DFT results

Compound; Space group; System; measured; Functional; Remark; Result
Hf2ZrTiSe8; No. 164; (0001) biaxial strain, ε∥ = +2.4%, ε⊥ = 0; -; r2SCAN+D3(BJ); -; calculated minimum direct band gap 0.357 eV
FeCl2; No. 12; (001) in-plane biaxial strain of +3%; unstrained FeCl2 (R-3m): saturation moment per atom = 1.467 μB (single crystal, in a saturating field, 4.2 K, saturation magnetisation above the metamagnetic transition); GGA-PBEsol; not the ground state; net spin moment 0.00 μB/atom
lime (CaO); -; -; electronic permittivity = 3.28 (square of refractive index), refractive index = 1.838 (free lime in clinker); GGA-PBE; -; "⟨ε∞⟩ 3.782; static refractive index n(0) averaged over directions 1.945; Δn (ne − no) 0.000"
CuZr; No. 221; -; -; PBE+SOC; -; "DOS near EF (about ±0.2 eV) 1.388 states/eV per atom; Fermi velocity averaged over the Fermi surface 2.962 10⁵ m/s"
B20 CoSi; No. 198; (001) biaxial strain, ε∥ = +3.6%, ε⊥ = 0; -; GFN1-xTB (tight binding); -; "energy relative to the unstrained structure 36.17 meV atom⁻¹; average in-plane stress (tensile positive) 12.49 GPa"
Ta2NbW2C5; R-3m; -; -; GGA-PBEsol; -; DOS near EF (about ±0.2 eV) 0.323 states/eV per atom
Sc3CoSi2Ge; No. 62; -; -; GGA-PBE; -; maximum atom-resolved spin moment 0.000 Bohr magnetons
CrTi3MoN5; No. 107; -; -; LDA; not the ground state; net spin moment 0.21 μB/atom
RuPdGe2; P21; +2.4% biaxial strain in the (001) plane; -; MACE-MPA-0 (machine-learned potential); -; "energy relative to the unstrained structure 8.799 meV atom⁻¹; average in-plane stress (tensile positive) 3.778 GPa"
Si3Ge5; No. 25; (100) in-plane biaxial strain of +0.75%; -; r²SCAN; -; volume 21.9 Å³ per atom
MgZnSSe; Pmm2; -1% uniaxial strain along [001]; -; PET-OMat-S (machine-learned potential); -; volume 23.3 Å³ per atom
GaIn2BN4; No. 156; -; -; PBE0@PBE; -; calculated minimum direct band gap 2.142 eV
PbCd2Te3; No. 44; -; -; GGA-PBE; -; calculated minimum direct band gap 1.548 eV
AuAg2Bi2; No. 64; (100) in-plane biaxial strain of -1.2%; -; PET-OMAD-S (machine-learned potential); -; "energy relative to the unstrained structure 2.587 meV atom⁻¹; average in-plane stress (tensile positive) -1.632 GPa"
Al3In; No. 139; -; -; PBE+D3(BJ); -; "total density of states (TDOS) at EF 0.438 states/eV per atom; Fermi velocity averaged over the Fermi surface 14.34 10⁵ m/s"
InP3O9; No. 9; (001) biaxial strain, ε∥ = -1.5%, ε⊥ = 0; -; PET-OMAD-S+D3(BJ) (machine-learned potential); -; "energy relative to the unstrained structure 2.636 meV atom⁻¹; average in-plane stress (tensile positive) -2.218 GPa"
Hf2Nb2CN3; No. 6; (001) in-plane biaxial strain of +1.5%; -; r²SCAN; -; "distance from N to its farthest first-shell neighbor 2.461 Å; strain perpendicular to the (001) plane -1.074 %"
Mn2Fe3PtNi4; P4mm; -; -; GGA-PBE; -; calculated band gap Eg 0.00 eV
Cu3TeS3Cl; No. 160; (10-10) in-plane biaxial strain of -1.6%; -; PW91; doubtful; mh* (harmonic average over directions) 0.771 m₀
BaSnGe3O9; No. 188; -; -; SCAN; -; mh* (harmonic average over directions) 4.445 m₀
NiPt2; No. 225; -; -; HSE; -; net spin moment 0.77 μB/atom
B4N3P; No. 25; +1.2% strain applied along the [010] axis; -; GGA-PBEsol; -; "cell length a 2.712 Å; lattice constant b 5.575 Å; cell parameter along the c axis 3.834 Å; ρ_calc 3.330 g cm⁻³; ⟨dNN⟩ 1.634 Å; minimum first-shell distance around N 1.573 Å"
BaCaTi2O6; Amm2; -; -; r²SCAN; -; CBM effective mass 0.72 m₀
CdSnO3; No. 155; -; -; PBE+D3(BJ); doubtful: the gap is so narrow that the bands may be inverted; mh* (harmonic average over directions) 1.782 m₀